Calculations on Zr2Hf3N5 (I4/mmm) with PET-OMat-S (machine-learned potential) yield a lowest Γ-point phonon frequency excluding acoustic modes (imaginary reported as negative) of 86.34 cm^-1.

With SCAN, we obtain for 2H-AlP a compression modulus of 91 GPa. When AlP (F-43m) is measured, the bulk modulus is 95 GPa.

Calculations on InGaN2 (P3m1) with GW (G0W0 from PBE) yield a calculated bandgap of 0.76 eV. In the lab, In0.5Ga0.5N (alloy, wurtzite, P63mc) shows a band gap of 1.75 eV (film, 295 K, optical absorption).

Calculations on LiMnPO4 (Pnma) (uniaxial strain ε = +1.5% along [001]) with PBEsol (remark: not the ground state) yield a magnetization M of 0.71 Bohr magnetons per atom.

With PBEsol, we obtain for Ru3IrO8 (C2/m) (+0.75% biaxial strain in the (001) plane) a calculated bandgap of 0.00 eV.

Calculations on WC-type NbN (P-6m2) (-2.4% (10-10) biaxial strain) with PET-OMat-S (machine-learned potential) yield an energy difference ΔE with respect to the unstrained lattice of 29.80 meV atom⁻¹ and a ⟨σ∥⟩ (tension positive) of -18.75 GPa.

Calculations on BiNbCl8 (C2/m) (fixed BiNbBr8 cell) with HSE03 yield a calculated bandgap of 1.13 eV.

With optB86b-vdW, we obtain for TaNiAl2 (I-4m2) a calculated bandgap of 0.00 eV.

Calculations on TiPt2PdSi4 (Pm) (-1.5% (001) biaxial strain) with r²SCAN yield a N(E) within ~0.2 eV of EF of 0.509 states/eV per atom, an energy difference ΔE with respect to the unstrained lattice of 5.639 meV atom⁻¹ and a ⟨σ∥⟩ (tension positive) of -3.990 GPa.

With PBE+U, we obtain for Na2Co2Nb4O13 (C2/m) a largest on-site spin moment of 2.720 μB.

Calculations on NaLiMg2F6 (Amm2) (external pressure of 5 GPa) with LDA yield a conduction-band effective mass of 0.57 mₑ.

Calculations on CrVO4 (Cmmm) (started as P2/m) with HSE06 yield a largest on-site spin moment of 2.750 μB. In experiments on CrVO4 (Cmcm), the ordered moment is 2.1 μB (for Cr, 4.2 K).